First-principles data

* Zr₂NiSbP (space group P6₃/mmc, hexagonal), (0001) biaxial strain, ε = +2.4%: r²SCAN atomic volume 18.7 Å3/atom
* PtNi (space group Pmmn, orthorhombic): LDA atomic volume 12.6 Å3/atom
* C₁₀H₁₆N₂O₈Pd (space group P1, triclinic), 0.5 GPa: rVV10 atomic volume 8.3 Å3/atom; vs measured: C10H16N2O8Pd (P1) at ambient pressure: volume 8.65 Å³/atom (200 K, diffraction)
* C₇H₈O₂Te (space group P1̄, triclinic), 1 GPa: r2SCAN+D3(BJ) atomic volume 9.8 Å3/atom
* Au₂Pb₅ (space group R3̄m, rhombohedral), 0.5 GPa: EAM (force field) atomic volume 29.7 Å3/atom
* A15 Ta₃Au: PET-OMat-S (machine-learned potential) atomic volume 17.9 Å3/atom; vs measured: volume 17.78 Å³/atom (diffraction)
* L10 PtMn: HSE06 atomic volume 15.2 Å3/atom; vs measured: volume 14.66 Å³/atom (diffraction)
* HfRhIn₅ (space group P4/mmm, tetragonal): MACE-MPA-0 (machine-learned potential) atomic volume 22.1 Å3/atom
* CeRhIn (space group P6̄2m, hexagonal), (0001) biaxial strain, ε = +1.5%: r²SCAN atomic volume 22.0 Å3/atom
* wurtzite InAs (space group P63mc), +1% uniaxial strain along [0001]: LDA atomic volume 28.0 Å3/atom; vs measured: unstrained InAs (F-43m): volume 27.79 Å³/atom (diffraction)
* MoPd₄Ag (space group Pmmm, orthorhombic), (010) biaxial strain, ε = -1.2%: r²SCAN atomic volume 15.1 Å3/atom
* WMoIrCu (space group Pmm2, orthorhombic), 10 GPa: PBEsol atomic volume 13.6 Å3/atom
* Ti₃Co₂Au₃ (space group P6̄2m, hexagonal), 4 GPa: EAM (force field) atomic volume 15.8 Å3/atom
* Na₂TaBiS₆ (space group R3̄, rhombohedral): PBEsol atomic volume 22.8 Å3/atom
* La₃Pd₄Cu₄ (space group Immm, orthorhombic), uniaxial strain ∥ [100]: +1%: r²SCAN atomic volume 19.5 Å3/atom
* Ti₂NbSnS₈ (space group P2/m, monoclinic): r2SCAN+D3(BJ) atomic volume 20.2 Å3/atom